Computed values

Crystal	Symmetry	Case	Functional	Mean atomic volume [A^3/atom]	measured
RuIr	P-6m2, #187	-	DFT-PBEsol	13.7	-
L12 CrNi3	Pm-3m, #221	uniaxial [001] strain of -1%	SevenNet-l3i5 (machine-learned potential)	11.1	-
In3Ga2AsSb4	R3m	-2.25% uniaxial strain along [0001]	SOGGA	30.2	-
SnAs3	Pmm2	-	hybrid DFT (HSE06)	22.4	-
AsS2	C2/m, #12	-	rVV10	21.8	-
W3Ru5	P-6m2	-	DFT (r2SCAN)	14.4	-
SrLiAs	P-6m2, #187	-	DFT (r2SCAN)	24.1	SrLiAs (Pnma): volume = 23.13 Å³/atom (295 K, diffraction)
ZrSH2	R3m, #160	-	DFT-PBEsol	11.0	-
Gd2N	R-3m	-	MACE-MPA-0 (machine-learned potential)	21.6	-
Sc3Co6CdIn2	C2/m, #12	-	hybrid DFT (HSE06)	14.5	-
Nb2TiSiC4	P3m1	+0.8% uniaxial strain along [11-20]	r2SCAN+SOC	13.0	-
Sc2PbSnO6	R3, #146	ε_biax = +2% in the (0001) plane	SG4	13.2	-
CsKGe2F6	Pm, #6	-	SevenNet-l3i5+D3(BJ) (machine-learned potential)	20.7	-
NaKS	P4/nmm, #129	-	DFT-PBEsol	27.2	-
TaWCo6	P4/mmm, #123	-	DFT (LDA)	11.1	-
PtAgZn2	Fm-3m, #225	-	WC	14.6	-
Ag2HgSiSTe3	Cm	-	hybrid DFT (HSE06)	29.9	-
Cs2AgF3	Immm, #71	-	r2SCAN+SOC	22.3	-
B3NP2	Imm2, #44	-	MACE-MPA-0 (machine-learned potential)	10.1	-
BaMg3O4	Cmmm, #65	-	TM	12.3	-
AlInN2	Pmn21	-	DFT (r2SCAN)	12.7	-
Sn3Si2C3	Fmm2, #42	-	PET-OMat-S (machine-learned potential)	18.0	-
cadmium metagermanate (CdGeO3)	R-3c, #167	-	WC	10.6	CdGeO3 (C2/c): volume = 12.98 Å³/atom (diffraction)
Ba2Bi2O5	P2_1/c, #14	-	DFT (LDA)	17.6	-